AlB2N3 (#12) by rVV10 -> a 13.93 Å, lattice constant b 2.672 Å, lattice constant c 8.549 Å, theoretical density 2.332 g/cm3, ⟨dNN⟩ 1.501 Å, angle between the a and c axes of the conventional cell 125.8 degrees
KNaH2O2 (#6) by DFT (PBEsol) -> frequency of the lowest Γ-point optical mode (negative values denote imaginary frequencies) -274.9 1/cm
vacancy-ordered double perovskite Cs2SnI6 by DFT (PBEsol) -> bulk modulus B0 11 GPa
ZnAl2 (P-3m1), -1% biaxial strain in the (0001) plane by PET-OMAD-S (machine-learned potential) -> mean atomic volume 15 Å³ per atom
Pb2ZnSSe2 (#8) by DFT (LDA) (remark: doubtful) -> average electron effective mass 0.30 m_0
Co3NiGeSi3 (#146), under biaxial strain of -1% in the (0001) plane by DFT (PBEsol) -> (0001) out-of-plane strain 0.815 %
YSc5N6 (P2/m) by DFT (PBE) (remark: doubtful: it includes the strain energy of another functional's geometry) -> heat of formation -1.9 eV per atom
C14 Laves phase TiCr2 by WC -> calculated E_gap 0.0 eV
CdGeI6, 2D sheet, isotropic in-plane strain of -0.8% by DFT (PBEsol) -> VBM depth below vacuum 6.0 eV
Ru2Ni (#164) by DFT (PBEsol) -> bulk modulus B0 289 GPa
Sb2Se3 (#62), under uniaxial strain of -1.5% in the [010] direction by MACE-MPA-0+D3(BJ) (machine-learned potential) -> mean atomic volume 27 Å³ per atom [experiment: unstrained Sb2Se3 (Pnma): volume 27.09 Å³/atom (diffraction)]
Ta5Al2C3 (#166), under biaxial strain of -2% in the (0001) plane by DFT (PBE) -> a 3.038 Å, lattice constant c 50.54 Å, theoretical density 12.27 g/cm3, ⟨dNN⟩ 2.314 Å, shortest Ta–neighbor distance in the first coordination shell 2.168 Å, distance from tantalum to the furthest atom in its first coordination sphere 2.203 Å
beta-Li3N by DFT (PBEsol) -> mean atomic volume 8 Å³ per atom [experiment: Li3N (P6/mmm): volume 11.36 Å³/atom (diffraction)]
HfZr3C4 (#221), +2.4% equibiaxial strain in (110), other strain components zero by DFT (PBEsol) -> DOS within ~0.2 eV of EF 0.150 states/eV per atom, strain energy Es 25.29 meV per atom, half-trace of the in-plane stress tensor (compression negative) 12.74 GPa
K6ZnTe4 (#186) by DFT (PBE) -> mean atomic volume 40 Å³ per atom
ilmenite NaBiO3 (#148) by HSE06@PBE -> calculated Eg^dir 2.516 eV
InGa5As2Sb4 (#156) by DFT (r2SCAN) -> heat of formation -0.3 eV per atom
ZrO2 (#137) by hybrid DFT (HSE06) -> calculated Eg^dir 5.814 eV [experiment: ZrO2 (tetragonal, P42/nmc): smallest direct gap 5.87 eV (film, nanostructure, 5 nm layers in Al2O3 nanolaminate, Al2O3 absorption subtracted, optical transmission and reflection)]
rutile SnO2 (P42/mnm), at 6 GPa by DFT (PBE) -> ΔH relative to P6222 -734.9 meV per atom
PbGe2SnTe5 (#156), at a pressure of 2 GPa by DFT (LDA) -> calculated E_gap 0.0 eV
ScAlO3 (Imma) by DFT (PBEsol) -> bulk modulus B0 205 GPa [experiment: ScAlO3 (GdFeO3-type perovskite, Pnma): bulk modulus 218 GPa (isothermal, from high-pressure compression)]
CaGa2H2 (#164) by PET-OMat-S (machine-learned potential) (remark: without LO-TO splitting) -> highest phonon wavenumber at q = 0 (without LO–TO splitting) 1296 1/cm
NiAs-type CrTe by revTPSS -> net magnetization 2.0 Bohr magnetons per atom [experiment: saturation moment per atom 1.23 μB (B8_1 (NiAs type), given as 2S)]
GeS, sheet, -1% biaxial strain in its plane by DFT (PBE) -> VBM depth below vacuum 4.9 eV